{"compound": "Cd2S2SeZn", "space_group": "#156", "method": "HSE06", "theoretical E_g (direct) [eV]": 2.068}
{"compound": "cubic perovskite HfO3Pb", "method": "LDA+U", "theoretical E_g (direct) [eV]": 2.373, "observed": "HfO3Pb (perovskite, Pbam): band gap 3.4 eV (optical measurement)"}